First-principles data

ZrTi3O8 (P-4m2), at 12 GPa by GGA-PBE => atomic volume 11.6 Å³ per atom
trigonal Te, -1.5% uniaxial strain parallel to [11-20] by MACE-MPA-0+D3(BJ) (machine-learned potential) (remark: doubtful: it relaxed to a cell whose proportions differ from the given one's by over 8%) => atomic volume 30.8 Å³ per atom [experiment: unstrained Te (P3121): volume 33.94 Å³/atom (diffraction)]
rock-salt ScN by r²SCAN+SOC => atomic volume 11.4 Å³ per atom [experiment: volume 11.39 Å³/atom (diffraction)]
trigonal HfIn2MgO6 (P-3m1) by r²SCAN => atomic volume 12.7 Å³ per atom